Computed values

Ti2Si5C7 (R3m) was studied in PET-OMat-S (machine-learned potential), where its enthalpy of formation equals -0.15 eV/atom.

A neutral Ge interstitial in ScRu2Ge2 (I4/mmm) (calculated in a cell of 25 atoms) was studied in DFT (r2SCAN), where its maximum host-atom displacement equals 0.569 angstrom.

ULa2O6(11-20) surface (P-3m1) (7.8 Å thick layer) was studied in DFT (r2SCAN), where its electron affinity equals 2.96 eV.

Within PET-OMat-S (machine-learned potential), Ag replacing Ge in thortveitite-type scandium pyrogermanate (1 out of 6) is found to have an energy of substitution of 6.79 eV.

Within PET-OMat-S+D3(BJ) (machine-learned potential), Na2TeI6 (R-3) is found to have a single-crystal elastic constant C44 of 7.58 GPa, a highest Gamma-point phonon wavenumber of the calculated cell of 170.3 cm⁻¹ and a Poisson's ratio (Voigt–Reuss–Hill average) of 0.269.

Within WC, a neutral Al-on-Sb antisite in InAlAsSb (Pmmn) (32-atom cell) is found to have a density of states within about 0.4 eV of the Fermi energy of 0.390 states/eV per atom.

Within hybrid DFT (HSE06), a neutral vacancy on the Ba sublattice in Ba2AuO2Cl (R-3m) (42-atom supercell, elemental reference states) (remark: doubtful: it includes the strain energy of another functional's geometry) is found to have an E_f of 7.95 eV.

Within hybrid DFT (HSE06), ScZr4Co5(110) surface (P4/mmm) (8.9 Å thick layer) is found to have a density of states within about 0.2 eV of the Fermi energy of 0.514 states/eV per atom, an electron spin polarization in an energy window around E_F of -0.22 % and a largest atomic spin magnetic moment of 1.730 μ_B.

Within DFT (PBEsol), BeZn3Se4(100) surface (I-42m) (11.0 Å thick layer) is found to have a computed band gap E_g of 1.02 eV.

PtAl4Ge(101) surface (P4/mmm) (6.9 Å thick layer) was studied in DFT (r2SCAN), where its specific surface energy equals 0.97 J/m2.

Within SCAN, a neutral Se interstitial in Pb7S5SeTe (Imm2) (28-atom supercell, elemental reference states) (remark: doubtful: it includes the strain energy of another functional's geometry) is found to have an E_f of 1.04 eV.

Within DFT (r2SCAN), BeHgS2(11-20) surface (R3m) (5.6 Å thick layer) is found to have an ionization energy of 6.15 eV.

Ir replacing Y in M'-yttrium tantalate (1 out of 4) was studied in DFT (r2SCAN), where its computed largest energy gap near the Fermi level equals 2.257 eV and its computed gap between the highest occupied and lowest unoccupied levels equals 2.257 eV. Experiment gives undoped YTaO4 (P2/c) a band gap of 5.1 eV (powder, absorption edge and luminescence excitation).

In replacing Fe in cubic BaFeO3 (Pm-3m) (1 out of 8) was studied in hybrid DFT (HSE06), where its density of states within about 0.4 eV of the Fermi energy equals 0.076 states/eV per atom, its electron spin polarization in an energy window around E_F equals 94.09 %, its total magnetization of the cell equals 27 μ_B and its largest atomic spin magnetic moment equals 3.684 μ_B.

Within HISS, YIr4Ga6 (I-42m) is found to have a density of states within about 0.4 eV of the Fermi energy of 0.436 states/eV per atom.

Within EV93, Zr2Ni2Ag(101) surface (P4/mbm) (8.9 Å thick layer) is found to have an electron work function of 3.03 eV.